Simulation summary

At the PBE level, cubic YTi4Cu3O12 [No. 204] (uniaxial strain ε = +1.6% along [111]) shows a lattice constant a of 7.488 Å, a density of 5.246 g/cm³, a mean distance to the nearest neighbour of 2.011 Å, a shortest distance from Cu to its first shell of neighbours of 2.007 Å, a longest distance from Cu to its first shell of neighbours of 2.040 Å and a mean transverse strain of -0.486 %.
According to PBE+U, tetragonal CsRb2NiF5 [No. 127] has a lattice constant a of 7.646 Å and a lattice constant c of 6.480 Å.
At the PBEsol level, tetragonal La2NiZnSb4 [No. 115] (-2.4% isotropic strain within the (110) plane) shows a lattice constant a of 4.309 Å, a lattice constant c of 10.08 Å, a density of 7.895 g/cm³, a mean distance to the nearest neighbour of 2.851 Å, a shortest distance from Ni to its first shell of neighbours of 2.643 Å and a longest distance from Ni to its first shell of neighbours of 2.643 Å.
According to PBE+D3(BJ), Bi2Sb2Se3Te3 [Cm] (-1% uniaxial strain along [010]) has a lattice constant a of 19.68 Å, a lattice constant b of 4.168 Å, a lattice constant c of 7.311 Å, a density of 7.142 g/cm³, a mean distance to the nearest neighbour of 2.920 Å and a shortest distance from Se to its first shell of neighbours of 2.793 Å.
At the PBEsol level, trigonal ordered Si0.5Ge0.5 [No. 156] (at 2 GPa) shows a lattice constant a of 3.883 Å, a lattice constant c of 12.82 Å, a density of 3.994 g/cm³, a mean distance to the nearest neighbour of 2.374 Å, a shortest distance from Ge to its first shell of neighbours of 2.383 Å and a longest distance from Ge to its first shell of neighbours of 2.443 Å.
At the PBE level, monoclinic V2TaNbO8 [No. 12] (uniaxial strain ε = +1.5% along [100]) shows a lattice constant a of 9.584 Å, a lattice constant b of 6.028 Å, a lattice constant c of 4.677 Å, a density of 6.192 g/cm³, a mean distance to the nearest neighbour of 2.003 Å and a shortest distance from Nb to its first shell of neighbours of 2.005 Å.
According to PBEsol, monoclinic InCrV2O8 [No. 12] (-3% isotropic strain within the (001) plane) has a lattice constant a of 8.113 Å, a lattice constant b of 5.452 Å, a lattice constant c of 6.512 Å, a density of 4.575 g/cm³, a mean distance to the nearest neighbour of 1.756 Å and a shortest distance from V to its first shell of neighbours of 1.664 Å.
Experiment gives unstrained CuInSe2 (chalcopyrite, I-42d) a = 5.785, c = 11.56 Å (298 K) and a density of 5.77 g/cm³. At the PBEsol level, chalcopyrite CuInSe2 [No. 122] (-0.75% isotropic strain within the (001) plane) shows a lattice constant a of 5.719 Å, a lattice constant c of 11.71 Å, a density of 5.830 g/cm³, a mean distance to the nearest neighbour of 2.445 Å, a shortest distance from Se to its first shell of neighbours of 2.389 Å and a longest distance from Se to its first shell of neighbours of 2.615 Å.
At the PBE level, Nb8VRu4Sn [I4/mcm] shows a lattice constant a of 13.49 Å and a lattice constant c of 5.290 Å.
Measurements on CuO (tenorite, C2/c) find a density of 6.5 g/cm³ (mineral specific gravity). At the PBE level, tetragonal CuO [No. 131] shows a lattice constant a of 2.952 Å, a lattice constant c of 5.160 Å, a density of 5.873 g/cm³, a mean distance to the nearest neighbour of 1.960 Å, a shortest distance from Cu to its first shell of neighbours of 1.960 Å and a longest distance from Cu to its first shell of neighbours of 1.960 Å.
At the PBE level, rhombohedral CsTlPb2F6 [No. 146] (-0.5% isotropic strain within the (0001) plane) shows a lattice constant a of 6.863 Å, a lattice constant c of 16.52 Å, a density of 6.398 g/cm³, a mean distance to the nearest neighbour of 2.512 Å, a shortest distance from Cs to its first shell of neighbours of 3.036 Å and a longest distance from Cs to its first shell of neighbours of 3.201 Å.
Measurements on unstrained GeSb4Te7 (P-3m1) find a = 4.27, c = 23.84 Å (powder, X-ray diffraction). Measurements on unstrained GeSb4Te7 (trigonal, P-3m1) find a density of 6.503 g/cm³ (calculated from lattice parameters). At the rVV10 level, hexagonal GeSb4Te7 (-2.4% isotropic strain within the (0001) plane) shows a lattice constant a of 4.273 Å, a lattice constant c of 24.56 Å, a density of 6.212 g/cm³, a mean distance to the nearest neighbour of 3.045 Å, a shortest distance from Ge to its first shell of neighbours of 3.024 Å and a longest distance from Ge to its first shell of neighbours of 3.024 Å.
According to PBE, tetragonal Mo2Ag2Cu [No. 107] has a lattice constant a of 2.697 Å, a lattice constant c of 21.43 Å, a density of 10.04 g/cm³, a mean distance to the nearest neighbour of 2.692 Å, a shortest distance from Cu to its first shell of neighbours of 2.685 Å and a longest distance from Cu to its first shell of neighbours of 2.774 Å.
Measurements on unstrained RuO4 (monoclinic, C2/c) find a density of 3.29 g/cm³ (relative density). At the r2SCAN+D3(BJ) level, cubic RuO4 (-2.4% isotropic strain within the (111) plane) shows a lattice constant a of 8.251 Å, a density of 3.908 g/cm³, a mean distance to the nearest neighbour of 1.688 Å, a shortest distance from Ru to its first shell of neighbours of 1.688 Å, a longest distance from Ru to its first shell of neighbours of 1.688 Å and a strain normal to the (111) plane of 1.511 %.
Measurements on ZnGeN2 (Pna21) find a = 5.467, b = 6.446, c = 5.191 Å (powder XRD, on the paper's own axes). At the PBEsol level, orthorhombic ZnGeN2 [Pna21] shows a lattice constant a of 5.447 Å, a lattice constant b of 6.412 Å, a lattice constant c of 5.189 Å, a density of 6.085 g/cm³, a mean distance to the nearest neighbour of 1.899 Å and a shortest distance from Zn to another atom of 2.020 Å.
According to PBE, trigonal YGa2Al3N6 [No. 156] has a lattice constant a of 3.252 Å, a lattice constant c of 15.93 Å, a density of 4.476 g/cm³, a mean distance to the nearest neighbour of 1.951 Å, a shortest distance from Ga to its first shell of neighbours of 1.982 Å and a longest distance from Ga to its first shell of neighbours of 1.990 Å.
At the PBE level, tetragonal TiV2Sn [No. 140] shows a lattice constant a of 10.28 Å and a lattice constant c of 5.021 Å.
According to PBE, Cd3Zn3S4Se2 [P3m1] has a lattice constant a of 4.071 Å, a lattice constant c of 20.20 Å, a density of 4.694 g/cm³ and a mean distance to the nearest neighbour of 2.452 Å.
According to PBEsol, TaSbO5 [P2/m] has a lattice constant a of 6.258 Å, a lattice constant b of 3.778 Å, a lattice constant c of 7.277 Å, a density of 7.400 g/cm³, a mean distance to the nearest neighbour of 1.948 Å and a β of the conventional cell of 93.08 °.
According to PBE+U, Gd2PdGa12 [P4/nbm] has a lattice constant a of 6.167 Å and a lattice constant c of 15.37 Å.
Measurements on Cu2ZnSnS4 (I-4) find a = 5.434, c = 10.838 Å (single crystal, off-stoichiometric, Cu/(Zn+Sn)=0.99, Zn/Sn=0.90) and a density of 4.49 g/cm³ (tetragonal, directly measured density). At the r2SCAN level, tetragonal Cu2ZnSnS4 [No. 82] shows a lattice constant a of 5.413 Å, a lattice constant c of 10.82 Å, a density of 4.602 g/cm³ and a mean distance to the nearest neighbour of 2.322 Å.
At the r2SCAN+D3(BJ) level, monoclinic ordered Hf0.75Zr0.25Se2 [No. 12] shows a lattice constant a of 12.38 Å, a lattice constant b of 7.511 Å, a lattice constant c of 6.500 Å, a density of 6.913 g/cm³, a mean distance to the nearest neighbour of 2.664 Å and a β of the conventional cell of 90.01 °.
According to PBE+D3(BJ), In8Te3Se3S2 [P3m1] (+1.2% uniaxial strain along [1-100]) has a lattice constant a of 4.144 Å, a lattice constant c of 33.60 Å, a density of 5.365 g/cm³, a mean distance to the nearest neighbour of 2.706 Å, a shortest distance from S to its first shell of neighbours of 2.593 Å and a longest distance from S to its first shell of neighbours of 2.605 Å.
At the r2SCAN level, orthorhombic LiNi3Cu3Sn [No. 38] shows a lattice constant a of 4.190 Å, a lattice constant b of 5.186 Å, a lattice constant c of 9.044 Å, a density of 8.321 g/cm³ and a mean distance to the nearest neighbour of 2.510 Å.